ZnTe, (10-10)-cut slab, about 7 Å thick by HSE → conduction band minimum below the vacuum level 3.0 eV
cubic SnCs$_{4}$S$_{4}$ in No. 215 by r²SCAN (remark: doubtful: it includes the strain energy of another functional's geometry) → formation enthalpy -1.2 eV per atom
cubic AuNb$_{3}$ in No. 223 by SCAN → calculated bandgap energy 0.0 eV; vs experiment: band gap 0 eV (A15, a metal, no gap)
orthorhombic ordered Ga$_{0.8}$Al$_{0.2}$As in No. 44, $\mathrm{Ga_{As}}^{0}$ (next to 4 Ga), 30-atom cell by GGA-PBEsol → mean radial displacement of the defect's first coordination shell (positive outward) -0.021 Å, maximum host-atom displacement Δr$_{max}$ 0.076 Å
orthorhombic AlGa$_{2}$N$_{3}$ in No. 71 by GGA-PBEsol → cell volume per atom 9 Å3/atom
trigonal ordered Sn$_{0.5}$Ge$_{0.5}$S$_{1.75}$Se$_{0.25}$ in No. 156 by PBE+D3(BJ) → cell volume per atom 21 Å3/atom
LiZnN in F-43m by GGA-PBEsol → cell length a 4.859 Å, density 4.997 g/cc, average distance from each atom to its closest neighbor 2.104 Å, shortest interatomic distance 2.104 Å; vs experiment: a = 4.877 Å (fluorite type), density 4.61 g/cm³ (antifluorite type)
rhombohedral ordered In$_{0.5}$Al$_{0.5}$P$_{0.5}$As$_{0.5}$ in No. 160 by LAK → calculated largest spacing between adjacent energy levels near the Fermi level 1.552 eV, calculated HOMO-LUMO energy gap ΔE$_{HL}$ 1.552 eV
rhombohedral FeBiO$_{3}$ in No. 161 by PET-OMat-S (machine-learned potential) (remark: not the ground state) → cell volume per atom 13 Å3/atom; vs experiment: volume 12.48 Å³/atom (diffraction)
trigonal W$_{2}$MoO$_{9}$ in No. 164 by HSE06@PBE (remark: doubtful: the step to a band edge, which was taken from another method's bands, may not hold here) → calculated bandgap energy 1.9 eV
trigonal ordered Ga$_{0.5}$Al$_{0.5}$Te in No. 156 by PBE+D3(BJ) → cell volume per atom 30 Å3/atom
monoclinic ordered Li$_{2}$Si$_{0.5}$Ge$_{0.5}$O$_{3}$ in No. 8 by GGA-PBE → m$_{e}$* 0.58 m_e
TaNbVN3 in P3m1, Sb substituting for Ta, 1 in 4 by SevenNet-0 (machine-learned potential) → substitution energy 4.7 eV
monoclinic LuLaO$_{3}$ (100) in No. 11, 11.9 Å film by r²SCAN → ionization potential 5.4 eV
orthorhombic TaSc$_{3}$O$_{7}$ in No. 20 by WC (remark: doubtful: it includes the strain energy of another functional's geometry) → formation enthalpy -3.5 eV per atom
wurtzite GaP in P63mc, Zn substituting for Ga, 12.5% Zn by GGA-PBEsol → cell length a 3.823 Å, c-axis length 6.319 Å, doped-site bond distance d$_{avg}$, averaged over the 4 nearest neighbours 2.329 Å, atomic volume change ΔΩ/Ω$_{0}$ -0.620 %
CuAsN2 in I-42d by MACE-MPA-0 (machine-learned potential) → cell volume per atom 12 Å3/atom
monoclinic rubidium fluorosulfite (001) surface in P2$_{1}$/m, No. 11, 13.6 Å thick layer by GGA-PBEsol → calculated bandgap energy 4.0 eV
PdSeS in Pca21, (100) surface, 5.8 Å film by GGA-PBEsol → average distance from each atom to its closest neighbor 2.271 Å, slab thickness between the outermost nuclei 4.508 Å, shortest interatomic distance 2.269 Å
wurtzite MgO in P63mc, neutral O vacancy, 36-atom cell, Mg-rich by GGA-PBEsol → E$_{f}$ 0.8 eV
cubic CdAuMg$_{2}$ in No. 225 by GGA-PBEsol → cell length a 6.664 Å, density 8.034 g/cc, average distance from each atom to its closest neighbor 2.886 Å, shortest interatomic distance 2.886 Å
monoclinic ordered In$_{0.25}$Ga$_{0.25}$Al$_{0.5}$N in No. 8, $\mathrm{v_{Ga}}^{0}$ (site 2 of 2), 32-atom cell by r²SCAN → net spin magnetic moment per cell 3 μ_B, maximum site-projected spin moment 0.525 μ_B
trigonal Al$_{6}$AsP$_{2}$Sb$_{3}$ in No. 157 by r²SCAN → m$_{e}$* 0.17 m_e
Li2O in Fm-3m by SevenNet-l3i5 (machine-learned potential) → formation enthalpy -1.8 eV per atom; vs experiment: formation enthalpy -598.3 kJ/mol (cubic, 298 K)
hexagonal ScInSe$_{3}$ (11-20) in No. 194, 8.6 Å film by GGA-PBE → calculated bandgap energy 1.1 eV
AlN, ultrathin sheet by revTPSS → conduction band minimum below the vacuum level 2.2 eV
Sc2AlN3 in P-3m1, (10-10) surface, 10.8 Å film by GGA-PBE → E$_{surf}$ 2.9 J m-2
Ta2O5 in Pmmn, (010) surface, 6.6 Å film by GGA-PBE → ionization potential 5.6 eV
GeSi3 in C2/m, (001) surface, 20.0 Å film, hydrogen-capped by HSE06@PBE → calculated direct gap E$_{g}$,dir 1.637 eV
Sn3Se2S4, sheet by r²SCAN → ionization potential 6.8 eV
hexagonal WHfN$_{2}$ in No. 187 by GGA-PBE → Debye temperature from elastic wave velocities 480.8 K
graphite (C) in No. 194, ultrathin sheet, 2 layers by r2SCAN+rVV10 (remark: doubtful) → work function Φ 4.3 eV; vs experiment: C (P63/mmc): work function 4.8 eV (film, 7 layers, Kelvin probe force microscopy in ultra-high vacuum)